Computed values

At the r2SCAN+rVV10 level, KAuS (No. 63) shows a volume of 26.3 Å³ per atom. In the lab, KAuS (Cmcm) shows a volume of 26.89 Å³/atom (diffraction).
According to r2SCAN, K2(NO3)(N3) (No. 38) has a volume of 15.6 Å³ per atom.
According to HSE06, PbSe (Cmcm) has a calculated least direct gap of 1.40 eV. Measurements on PbSe (rocksalt, Fm-3m) find a smallest direct gap of 0.29 eV (300 K).
At the r2SCAN, of the electrons alone, at long wavelengths level, NaAg3Sc4S8 (No. 164) shows a birefringence of 0.035 and a refractive index of 2.845.
At the HSE06 level, lithium beryllium phosphate (LiBePO4) (No. 33) shows a calculated least direct gap of 8.53 eV.
According to r2SCAN, Zr2N2ICl (R3m) has an electronic permittivity by r2SCAN of 6.01.
According to PBEsol, MnP-type tungsten phosphide (No. 62) has a rise of pressure for each kelvin at fixed volume and 300 K by PBEsol of 4.40 MPa/K and an absolute value of the mean linear thermal expansion at 300 K by PBEsol of 6.3 10⁻⁶/K.
At the r2SCAN level, Y5Ga3 (No. 193) shows a volume of 26.5 Å³ per atom. Experiment gives Y5Ga3 (P4/ncc) a volume of 25.85 Å³/atom (diffraction).
At the r2SCAN level, NiCuAu2 (No. 225) shows a volume of 14.2 Å³ per atom.
At the time-dependent LDA level, LiPS4 (No. 12) shows a main peak of electron energy loss by TDDFT of 18.9 eV.
At the r2SCAN+rVV10 level, selenium dioxide (SeO2) (No. 19) shows a density of 4.29 g/cm³, an energy above competing phases of 20 meV/atom and a cohesive energy of 3.53 eV/atom. Experiment gives SeO2 (downeyite, P42/mbc) a density of 4.161 g/cm³ (X-ray).
At the r2SCAN level, zinc phosphorus triselenide (Zn2P2Se6) (No. 148) shows a density-of-states mass of the electrons of 0.25 mₑ, an electron mass in the lightest direction of 0.15 mₑ, an electron mass in the heaviest direction of 0.75 mₑ, an electrons' distance to the next band at their edge of 0.75 eV, a density-of-states mass of the holes of 3.39 mₑ and a hole mass in the lightest direction of 0.50 mₑ.
According to PBEsol, ordered Ag3Cd0.5Zn0.5 (No. 225) has a rise of pressure for each kelvin at fixed volume and 300 K by PBEsol of 6.30 MPa/K.
According to r2SCAN, harmonic, calcium chloride (CaCl2) (No. 87) has a lowest optical phonon at Γ (negative if imaginary) by r2SCAN of 36 cm⁻¹, a highest phonon at Γ without the LO shift by r2SCAN of 292 cm⁻¹, a lowest phonon among the waves that double the cell (negative if imaginary) by r2SCAN of 16 cm⁻¹, a most imaginary phonon (negative, or 0 if there is none) by r2SCAN of 0 cm⁻¹, a top of the phonon spectrum by r2SCAN of 310 cm⁻¹ and a mean phonon frequency by r2SCAN of 160 cm⁻¹.
At the HSE06 level, Li4Zn3O5 (No. 5) shows a calculated band gap of 3.86 eV.
According to r2SCAN, PtTlPb (No. 216) has a share of sunlight that a flat surface absorbs of 28 %, a plasmonic quality −ε1/ε2 at 633 nm of 0.98, a reflectance at 633 nm of 78 %, a transmittance of daylight through a film 10 nm thick of 21 %, a contrast of the reflectance between polarisations at 633 nm of 0 points and a ratio of the second-greatest to the greatest of the three principal plasma energies of 1.
According to r2SCAN, HfTa15O35 (No. 6) has a mean ε2 of the transitions between bands from 800 to 2500 nm of 2.1, a mean absorption of a small sphere in water from 700 to 1350 nm of 4.5 μm² per μm³ and a mean absorption of a small sphere in water from 400 to 700 nm of 5.4 μm² per μm³.
According to r2SCAN, Rh2GaAs (No. 26) has a net moment of 0.00 μB per atom.
According to r2SCAN, K2Cd2SnSb (P-6m2) (remark: the magnetic order is undecided) has a net moment of 0.10 μB per atom.
According to HSE06, Ca5Sb3H (No. 193) (no spin) has a volume of 26.8 Å³ per atom.
According to PBEsol, actinium oxychloride (AcOCl) (No. 129) has an energy of formation of -3.23 eV per atom.
According to linear response in r2SCAN, D023 titanium trialuminide has an electron-phonon coupling λ of 0.15.
According to r2SCAN, MgHgIn (No. 99) has an energy of formation of -0.13 eV per atom.
At the HSE06 level, Hg2SnSe4 (No. 31) shows a calculated least direct gap of 1.22 eV, a density of 6.61 g/cm³ and an energy above competing phases of 6 meV/atom. Experimentally, Hg2SnSe4 (thiogallate (defect chalcopyrite), I-4) has a density of 7.03 g/cm³ (directly measured density).